First-principles data

Formula; Symmetry; observed; Theory; RPA energy of formation ΔEf [eV atom⁻¹]
NiGa; #198; NiGa (Pm-3m): formation enthalpy = -89.7 kJ/mol (give or take 0.02, by high-temperature direct synthesis calorimetry); the RPA on formation and cohesion (on PBEsol's orbitals); -0.40
Sc2Pt3Zn; #123; -; the RPA on formation and cohesion (on PBEsol's orbitals); -1.08